Calculated properties

Co(0001) under 3% of biaxial tension by RPBE => work function φ 4.61 eV
orthorhombic HfSi(201) surface (Pnma), outer planes as cut: Si/Si/HfSi/Hf at depths of 0.0/0.3/0.9/1.5 Å, axes: 6.9 × 3.8 × 5.2 Å by r2SCAN+rVV10//rev-vdW-DF2 (remark: not checked against measurements) => work function φ 4.69 eV
tetragonal Mo5Si3(100) surface (I4/mcm), outer planes as cut: Si2/Mo2/Mo2/Si2 at depths of 0.0/0.6/1.0/1.6 Å, axes: 9.7 × 9.7 × 4.9 Å by rev-vdW-DF2 (remark: not checked against measurements) => work function φ 4.74 eV
Ru(0001) with a quarter monolayer of Cl by r2SCAN+rVV10 (remark: the slab's magnetism may be an artefact; the added element's arrangement is assumed) => work function φ 4.89 eV
cubic Al3Sc(110) surface (Pm-3m), L12 structure, 17.3 Å slab, relaxed in the 1×1 cell, cut between atomic planes 1.44 Å apart, with Al and Sc outermost on one side and Al on the other by r2SCAN meta-GGA => work function φ (on the side cut with Al and Sc outermost) 3.62 eV, work function φ (on the side cut with Al outermost) 4.10 eV
orthorhombic TiSi(111) surface (Pnma), outer planes as cut: Si/Ti/Si/Si at depths of 0.0/0.1/0.8/1.1 Å, axes: 6.5 × 3.6 × 5.0 Å by r2SCAN+rVV10//rev-vdW-DF2 (remark: not checked against measurements) => work function φ 4.37 eV
Al3Ti (I4/mmm), (101) surface, outer planes as cut: Al/Ti/Al/Al at depths of 0.0/0.9/1.8/2.6 Å, axes: 3.8 × 3.8 × 8.6 Å by optB88-vdW//rev-vdW-DF2 (remark: not checked against measurements) => work function φ 4.52 eV
VSi2 (P6222), (10-12) surface, outer planes as cut: Si2/Si/VSi/V at depths of 0.0/0.4/0.8/1.2 Å by optB88-vdW//rev-vdW-DF2 (remark: not checked against measurements) => work function φ 4.92 eV [expt.: VSi2 (P6222): work function 3.2 eV (298 K)]
cubic Cu(775) surface (Fm-3m), non-reconstructed, misoriented from the (111) plane by r2SCAN+rVV10 on rescaled PBEsol geometries (remark: not checked against measurements) => work function φ 4.77 eV [expt.: Cu (Fm-3m): work function 4.5 eV (approximate)]
Ni2Si (Pnma), (102) surface, outer planes as cut: Ni/Ni2/Ni/Ni at depths of 0.0/0.5/0.7/0.8 Å, axes: 5.0 × 3.7 × 7.0 Å by RPBE//rev-vdW-DF2 (remark: not checked against measurements) => work function φ 4.43 eV [expt.: Ni2Si (Pnma): work function 4.9 eV]
cubic PdAl(110) surface (P2_13), outer planes as cut: AlPd/Al/Al/AlPd at depths of 0.0/0.7/1.1/1.7 Å by RPBE//rev-vdW-DF2 (remark: not checked against measurements) => work function φ 4.44 eV
Pt2Si (I4/mmm), (213) surface, outer planes as cut: Pt/Pt/Si/Pt at depths of 0.0/0.7/1.0/1.3 Å, axes: 4.0 × 4.0 × 6.0 Å by r2SCAN+rVV10//rev-vdW-DF2 (remark: not checked against measurements) => work function φ 4.93 eV [expt.: Pt2Si (I4/mmm): work function 5.6 eV (approximate mid-value of reported values)]
hexagonal NbSi2(10-11) surface (P6_422), outer planes as cut: Si/Si/Si/Si at depths of 0.0/0.6/0.7/1.3 Å by r2SCAN+rVV10//rev-vdW-DF2 (remark: not checked against measurements) => work function φ 5.10 eV [expt.: NbSi2 (P6222): work function 4.19 eV (298 K)]
tetragonal WSi2(102) surface (I4/mmm), outer planes as cut: W/Si/Si/W at depths of 0.0/0.4/0.8/1.2 Å, axes: 3.2 × 3.2 × 7.9 Å by r2SCAN+rVV10//rev-vdW-DF2 (remark: not checked against measurements) => work function φ 4.20 eV [expt.: WSi2 (I4/mmm): work function 4.62 eV]
ScSi (Cmcm), (111) surface, outer planes as cut: Sc/Si/Si/Sc at depths of 0.0/0.1/1.9/2.0 Å, axes: 4.0 × 9.9 × 3.7 Å by rev-vdW-DF2 (remark: not checked against measurements) => work function φ 3.62 eV
Ir(100) slab by RPBE => work function φ 5.40 eV
orthorhombic TiSi2(110) surface (Fddd), outer planes as cut: Ti2/Si2/Si2/Ti2 at depths of 0.0/0.7/1.4/2.1 Å, axes: 4.8 × 8.3 × 8.5 Å by rev-vdW-DF2 (remark: not checked against measurements) => work function φ 3.61 eV [expt.: TiSi2 (Fddd): work function 3.95 eV]
Rh3Ge surface alloy on Rh(111), confined to the top layer by DFT (PBEsol) (remark: the added element's arrangement is assumed) => work function φ 5.02 eV
CuAl (C2/m), (100) surface, outer planes as cut: Cu/Al/Al/Cu at depths of 0.0/0.1/0.5/1.3 Å, axes: 12.1 × 4.1 × 6.9 Å by rev-vdW-DF2 (remark: not checked against measurements) => work function φ 4.20 eV
Bi (R-3m), (01-12) surface, A7 structure, 16.6 Å slab, relaxed in the 1×1 cell, cut between atomic planes 3.07 Å apart by r2SCAN meta-GGA (remark: may depend on the slab's thickness) => work function φ 4.07 eV [expt.: Bi (rhombohedral, R-3m): work function 4.34 eV]
bare (110) face of IrO2 by PBEsol on r2SCAN+rVV10 geometries (remark: the thin slab distorts) => work function φ 5.98 eV
Ag(111) under 3% of biaxial tension by RPBE => work function φ 4.13 eV
orthorhombic ZrSi2(010) surface (Cmcm), outer planes as cut: Zr/Si2/Zr/Si at depths of 0.0/2.1/4.3/5.0 Å, axes: 3.7 × 14.8 × 3.7 Å by RPBE//rev-vdW-DF2 (remark: not checked against measurements) => work function φ 3.47 eV [expt.: ZrSi2 (Cmcm): work function 3.8 eV (298 K)]
hexagonal Ti5Si3(10-10) surface (P6_3/mcm), outer planes as cut: Ti2/Ti2Si2/Ti2/Ti2 at depths of 0.0/1.6/3.2/3.8 Å by optB88-vdW//rev-vdW-DF2 (remark: not checked against measurements) => work function φ 4.06 eV [expt.: Ti5Si3 (P63/mcm): work function 3.71 eV]
orthorhombic IrSi(110) surface (Pnma), outer planes as cut: Ir2/Si/Si/Ir2 at depths of 0.0/0.5/0.9/1.4 Å, axes: 5.6 × 3.3 × 6.3 Å by RPBE//rev-vdW-DF2 (remark: not checked against measurements) => work function φ 4.67 eV [expt.: IrSi (Pnma): work function 5.08 eV (photoemission in UHV)]
cubic NiAl(210) surface (Pm-3m), unreconstructed stepped surface with (110) terraces, edge termination favoured by PBEsol at midpoint chemical potentials, minimum coordination number 8 (on Al), Al-enriched by 0.5 atoms per period vs. bulk and terraces by LDA on rescaled PBEsol geometries (remark: not checked against measurements) => work function φ 4.51 eV [expt.: NiAl (CsCl structure (B2), Pm-3m): work function 4.81 eV ((110) face, photoemission low-energy cutoff)]
tetragonal ZrAl3(103) surface (I4/mmm), outer planes as cut: Al/Zr/Al/Zr at depths of 0.0/0.4/0.8/1.3 Å, axes: 4.0 × 4.0 × 17.3 Å by optB88-vdW//rev-vdW-DF2 (remark: not checked against measurements) => work function φ 4.09 eV [expt.: ZrAl3 (phase not stated): work function 3.31 eV (1400 K, approximate)]
tetragonal NbAl3(213) surface (I4/mmm), outer planes as cut: Nb/Al/Al/Al at depths of 0.0/0.4/0.7/1.1 Å, axes: 3.8 × 3.8 × 8.6 Å by r2SCAN+rVV10//rev-vdW-DF2 (remark: not checked against measurements) => work function φ 3.88 eV
W(110) under 3% of biaxial tension by r2SCAN+rVV10 => work function φ 4.85 eV
orthorhombic Rh2Si(001) surface (Pnma), outer planes as cut: Rh/Si/Rh/Rh at depths of 0.0/0.3/0.9/1.7 Å, axes: 5.5 × 3.9 × 7.4 Å by optB88-vdW//rev-vdW-DF2 (remark: not checked against measurements) => work function φ 4.98 eV
tetragonal CuAl2(101) surface (I4/mcm), outer planes as cut: Al/Al/Cu/Al at depths of 0.0/1.2/1.5/1.9 Å, axes: 6.0 × 6.0 × 4.9 Å by optB88-vdW//rev-vdW-DF2 (remark: not checked against measurements) => work function φ 4.17 eV
orthorhombic PtSi(102) surface (Pnma), outer planes as cut: Si/Si/Pt/Si at depths of 0.0/0.1/0.3/0.4 Å, axes: 5.7 × 3.6 × 6.0 Å by rev-vdW-DF2 (remark: not checked against measurements) => work function φ 5.16 eV [expt.: PtSi (Pnma): work function 4.97 eV]